Computed values

Calculations on skippenite (Bi2Se2Te) (under biaxial strain of -1.5% in the (0001) plane) with rVV10 (remark: without LO-TO splitting) yield a highest optical phonon frequency at Γ of 163 cm⁻¹. In the lab, unstrained Bi2Se2Te (rhombohedral tetradymite-type, R-3m) shows a highest zone-centre phonon of 159 cm⁻¹ (300 K, polarised micro-Raman).
Calculations on hexagonal HfZrN2 (P6_3/mmc, no. 194) with GGA-PBEsol (remark: without LO-TO splitting) yield a highest optical phonon frequency at Γ of 588 cm⁻¹.
Calculations on trigonal La2LuO3 (P-3m1, no. 164) with MACE-MPA-0 (machine-learned potential) (remark: without LO-TO splitting) yield a highest optical phonon frequency at Γ of 365 cm⁻¹.
With HSE06+D3(BJ), we obtain for tetragonal Au2BrI (P-42_1m, no. 113) (P = 2 GPa) (remark: without LO-TO splitting) a highest optical phonon frequency at Γ of 248 cm⁻¹.